First-principles data

Gd$_{5}$Ru$_{2}$O$_{12}$ (C2/m, No. 12)
functional: Boltzmann equation in r2SCAN
remark: without scattering by spins
maximum-to-minimum directional phonon thermal conductivity ratio at 300 K from the r²SCAN functional: 1.42
minimum over directions of the r2SCAN lattice thermal conductivity (LTC) at 300 K: 8.10 W/m·K
orientation-averaged phonon thermal conductivity at 300 K from r²SCAN Boltzmann transport calculations: 9.52 W/m·K

Li$_{4}$Mn$_{3}$Fe$_{3}$Sb$_{2}$O$_{16}$ (P1, No. 1)
functional: r2SCAN+U, with HSE06's ε∞
frequency of the highest optical mode at the Γ point (LO–TO splitting included): 751 1/cm
largest principal refractive index: 2.13

Cu$_{2}$ZnSiSe$_{2}$S$_{2}$ (Pc, No. 7), temperature: 600, bands: hse06, carriers: holes, doping: 19
functional: strained cells' levels (r2SCAN, without spin-orbit coupling)
hole deformation potential: 1.5 eV

Ti$_{2}$IrGa$_{3}$ (P6$_{3}$/mmc, No. 194)
functional: r2SCAN
incompressibility: 142 GPa

(110)-oriented Y$_{3}$CBi surface (Cmmm, No. 65)
functional: r2SCAN
surface formation energy: 0.8 J/m²

ordered In$_{0.5}$Al$_{0.5}$As (R3m, No. 160)
functional: HSE06
formation energy per atom: -0.5 eV per atom

Hg$_{2}$GeSiAs$_{4}$ (I$\bar{4}$, No. 82)
functional: r2SCAN
formation energy per atom: 0.0 eV per atom

YBiO3 (R3c)
functional: HSE06
calculated E$_{g}$^dir: 4.52 eV
measured: YBiO3 (defective fluorite-type cubic, Fm-3m): smallest direct gap = 3.6 eV (film, spectroscopic ellipsometry and optical transmission)

CdGa$_{4}$Sb$_{4}$Se (R3m, No. 160)
functional: r2SCAN
r2SCAN-BTE κ$_{l}$ ∥ a at 300 K: 12.86 W/m·K
phonon thermal conductivity along b at 300 K from r²SCAN Boltzmann transport calculations: 12.86 W/m·K
lattice contribution to the c-axis thermal conductivity at 300 K from Boltzmann transport theory at the r2SCAN level: 7.71 W/m·K
phonon mean free path at 50% cumulative lattice thermal conductivity at 300 K (BTE, r2SCAN): 161.7 nm
average LTC at 300 K excluding isotope scattering, from r2SCAN Boltzmann transport calculations: 11.35 W/m·K
Γ$_{4ph}$/Γ$_{total}$ of heat-carrying phonons at 300 K (r2SCAN, BTE): 16.0 %

laitakarite (Bi$_{4}$Se$_{3}$)
functional: r2SCAN+D4
variation of reflectance R with polarisation at 1064 nm: 4 points

zircon-type ScAsO$_{4}$
functional: HSE06
calculated energy gap: 6.0 eV

LiSr3Cd (Cmcm)
functional: r2SCAN+rVV10, from the optical spectrum
ω$_{p}$,intra: 3.16 eV

Sc7Ga2Te2 (C2/m)
functional: PBEsol
net magnetization: 0.0 μB per atom

AuCd$_{2}$ (P6$_{3}$/mmc, No. 194)
functional: r2SCAN
net magnetization: 0.0 μB per atom

Cu$_{3}$AsTe$_{4}$ (I$\bar{4}$2m, No. 121)
functional: r2SCAN+rVV10
mass density: 6.18 g/cc
formation energy with respect to competing phases: 13 meV atom⁻¹
atomisation energy per atom: 3.22 eV per atom
electronic density of states at the Fermi level N(E$_{F}$): 0.28 per eV per atom

Cu$_{2}$In$_{2}$TeS$_{3}$ (C2, No. 5)
functional: r2SCAN
mass density: 5.19 g/cc
formation energy with respect to competing phases: 29 meV atom⁻¹
atomisation energy per atom: 3.50 eV per atom

zinc-blende CdS (F$\bar{4}$3m, No. 216)
functional: HSE06
cell volume per atom: 25 Å^3/atom
measured: volume = 24.81 Å³/atom (diffraction)

(102)-oriented AgMg$_{2}$AlTe$_{4}$ surface (I$\bar{4}$2m, No. 121)
functional: r2SCAN+rVV10
E$_{vac}$ − E$_{VBM}$: 5.6 eV

(103)-oriented Ca$_{2}$HgZnS$_{4}$ surface (I$\bar{4}$2m, No. 121)
functional: r2SCAN+rVV10
surface formation energy: 0.6 J/m²

Sr$_{2}$Sc$_{2}$(B$_{2}$O$_{5}$)(BO$_{3}$)$_{2}$ (P$\bar{1}$, No. 2)
functional: HSE06
calculated E$_{g}$^dir: 6.56 eV

α-Al$_{2}$O$_{3}$
functional: AMSET (on r2SCAN's bands)
hole mobility in the photodiode: 18.7 cm²/(V s)

CaCuIn$_{2}$ (Cmcm, No. 63)
functional: r2SCAN
cell volume per atom: 22 Å^3/atom
measured: volume = 22.09 Å³/atom (diffraction)

(10$\bar{1}$0)-oriented CrI$_{3}$ surface (P6$_{3}$/mcm, No. 193)
functional: r2SCAN+U+rVV10
surface formation energy: 0.1 J/m²

BeTe (F$\bar{4}$3m, No. 216)
functional: r2SCAN+rVV10
net magnetization: 0.0 μB per atom